DFT results

Calculations on ZrRhAl5 in P4/mmm with rVV10 yield a cell volume per atom of 17 Å3/atom.

With SCAN, we obtain for PdSb2 in Pnnm (uniaxial strain ∥ [010]: +1.2%) a cell volume per atom of 24 Å3/atom. In the lab, unstrained PdSb2 (Pa-3) shows a volume of 22.51 Å³/atom (diffraction).

With r2SCAN+D3(BJ)+SOC, we obtain for MgTe in P3m1 a cell volume per atom of 33 Å3/atom. When MgTe (P63mc) is measured, the volume is 32.42 Å³/atom (diffraction).

Calculations on Ca2NbO4 in I4/mmm with r2SCAN+rVV10 yield a cell volume per atom of 13 Å3/atom.

With HSE06, we obtain for BaGeAs2O8 in C2/m a cell volume per atom of 14 Å3/atom.

Calculations on Sc6NiRu2Ir3 in C2/m (uniaxial strain ∥ [010]: +3%) with mBEEF yield a cell volume per atom of 17 Å3/atom.

With PET-OMat-S (machine-learned potential), we obtain for Sr4CaTe5 in I4/mmm a cell volume per atom of 37 Å3/atom.

Calculations on TlCdRhCl6 in P312 with PET-MAD-S 1.6 (machine-learned potential) yield a cell volume per atom of 29 Å3/atom.

Calculations on Ca2AgSb in Fm-3m with PET-MAD-S 1.6 (machine-learned potential) yield a cell volume per atom of 27 Å3/atom.

Calculations on RuRhPbO6 in P312 (at a pressure of 8 GPa) with HSE06 yield a cell volume per atom of 11 Å3/atom.

With HSE06, we obtain for rhombohedral Bi in R-3m (-1.6% biaxial strain in the (11-20) plane) a cell volume per atom of 35 Å3/atom. When unstrained Bi (R-3m) is measured, the volume is 35.39 Å³/atom (diffraction).

With HSE06, we obtain for LiCd2GaS4 in I-42m ((001) in-plane biaxial strain of -1.5%) a cell volume per atom of 23 Å3/atom.